1. bixbyite gadolinium oxide, site: Gd1: PBEsol ΔSCF, scaled to measurement estimated position of the lowest-energy 4f–5d absorption of trivalent cerium 2.60 eV
2. K3GdSc2O6 in C2/m, no. 12: r2SCAN+U ΔSCF, scaled to measurement estimated position of the lowest-energy 4f–5d absorption of trivalent cerium 2.06 eV
3. BaMg2GaAlN4 in I-4: PBEsol ΔSCF, scaled to measurement estimated position of the lowest-energy 4f–5d absorption of trivalent cerium 2.42 eV
4. Li2LaAlO4 in I-42m, no. 121: PBEsol ΔSCF, scaled to measurement estimated position of the lowest-energy 4f–5d absorption of trivalent cerium 3.33 eV
5. Ca2SiSe4 in Pnma, no. 62: PBEsol ΔSCF, scaled to measurement estimated position of the lowest-energy 4f–5d absorption of trivalent cerium 2.77 eV
6. Li4Ca3Si2N6 in C2/m, no. 12: r2SCAN+U ΔSCF, scaled to measurement estimated position of the lowest-energy 4f–5d absorption of trivalent cerium 2.31 eV
7. Rb2Sr3Cl8 in C2/m: PBEsol ΔSCF, scaled to measurement estimated position of the lowest-energy 4f–5d absorption of trivalent cerium 3.61 eV
8. LiBaMgAlSiN4 in I-4, no. 82: PBEsol ΔSCF, scaled to measurement estimated position of the lowest-energy 4f–5d absorption of trivalent cerium 1.98 eV
9. Rb4BaCa3Zr2O10 in C2, no. 5: r2SCAN+U ΔSCF, scaled to measurement estimated position of the lowest-energy 4f–5d absorption of trivalent cerium 1.96 eV
10. LiBaMgGaSiN4 in I-4, no. 82: r2SCAN+U ΔSCF, scaled to measurement estimated position of the lowest-energy 4f–5d absorption of trivalent cerium 1.98 eV
11. LaYI2Cl4 in C2, no. 5: r2SCAN+U ΔSCF, scaled to measurement estimated position of the lowest-energy 4f–5d absorption of trivalent cerium 3.44 eV
12. Ba2AcAlO5 in I4/mcm, no. 140: r2SCAN+U ΔSCF, scaled to measurement (remark: in a strongly distorted host) estimated position of the lowest-energy 4f–5d absorption of trivalent cerium 3.75 eV
13. CaLaAlGeN4 in I-4, no. 82: PBEsol ΔSCF, scaled to measurement estimated position of the lowest-energy 4f–5d absorption of trivalent cerium 2.62 eV
14. Ba2Sr3Ca(BO3)4 in P2/m, no. 10: r2SCAN+U ΔSCF, scaled to measurement estimated position of the lowest-energy 4f–5d absorption of trivalent cerium 2.94 eV
15. Sr3Lu(BO3)3 in Cmc21, no. 36: r2SCAN+U ΔSCF, scaled to measurement (remark: in a strongly distorted host) estimated position of the lowest-energy 4f–5d absorption of trivalent cerium 3.19 eV
16. Ba2Ca3Si2N6 in C2/c: r2SCAN+U ΔSCF, scaled to measurement estimated position of the lowest-energy 4f–5d absorption of trivalent cerium 1.67 eV
17. SrAl2O4 in C2: r2SCAN+U ΔSCF, scaled to measurement estimated position of the lowest-energy 4f–5d absorption of trivalent cerium 3.82 eV
18. LiBaGa2AlN4 in P42/m, no. 84: r2SCAN+U ΔSCF, scaled to measurement estimated position of the lowest-energy 4f–5d absorption of trivalent cerium 2.15 eV
19. CaAlBO4 in Pnma, no. 62: r2SCAN+U ΔSCF, scaled to measurement estimated position of the lowest-energy 4f–5d absorption of trivalent cerium 3.45 eV
20. lanthanum borate in C2/c, no. 15: r2SCAN+U ΔSCF, scaled to measurement estimated position of the lowest-energy 4f–5d absorption of trivalent cerium 3.50 eV
21. Cs3LaH6 in Fm-3m, no. 225: PBEsol ΔSCF, scaled to measurement estimated position of the lowest-energy 4f–5d absorption of trivalent cerium 2.30 eV
22. SrCaBN2Cl in P21/m, no. 11: r2SCAN+U ΔSCF, scaled to measurement estimated position of the lowest-energy 4f–5d absorption of trivalent cerium 2.84 eV
23. Ba2(BO3)Br in P-3m1, no. 164: r2SCAN+U ΔSCF, scaled to measurement estimated position of the lowest-energy 4f–5d absorption of trivalent cerium 3.65 eV
24. La5LuYSc3Al5SiO23N in C2, no. 5, site: La1: r2SCAN+U ΔSCF, scaled to measurement estimated position of the lowest-energy 4f–5d absorption of trivalent cerium 1.83 eV
25. GdH9C6O9 in P21, no. 4: PBEsol ΔSCF, scaled to measurement estimated position of the lowest-energy 4f–5d absorption of trivalent cerium 4.10 eV
26. Sr2Si5N8 in Pnma, no. 62: PBEsol ΔSCF, scaled to measurement estimated position of the lowest-energy 4f–5d absorption of trivalent cerium 2.99 eV
27. Ba3HfO5 in P4/ncc, no. 130: r2SCAN+U ΔSCF, scaled to measurement estimated position of the lowest-energy 4f–5d absorption of trivalent cerium 2.88 eV
28. N-melilite (Y2Si3O3N4): r2SCAN+U ΔSCF, scaled to measurement estimated position of the lowest-energy 4f–5d absorption of trivalent cerium 2.82 eV
29. GdLu2Al5O12 in I4122: PBEsol ΔSCF, scaled to measurement estimated position of the lowest-energy 4f–5d absorption of trivalent cerium 2.60 eV
30. SrCa2Al2N4 in Cc, no. 9: PBEsol ΔSCF, scaled to measurement estimated position of the lowest-energy 4f–5d absorption of trivalent cerium 1.95 eV
31. monocalcium aluminate in P21/m, no. 11: r2SCAN+U ΔSCF, scaled to measurement estimated position of the lowest-energy 4f–5d absorption of trivalent cerium 3.23 eV
32. NaLiCaI4 in P4122, no. 91: PBEsol ΔSCF, scaled to measurement estimated position of the lowest-energy 4f–5d absorption of trivalent cerium 3.30 eV